DFT results

cesium copper chloride (CsCu2Cl3) [Cmcm]
functional: PBEsol
lattice parameter a: 9.707 Å
b lattice parameter: 12.22 Å
cell length c: 5.163 Å
ρ: 3.973 g/cm^3
mean distance to the closest neighbouring atom: 2.491 Å
measured: a = 9.498, b = 11.887, c = 5.594 Å (diffraction, on the paper's own axes)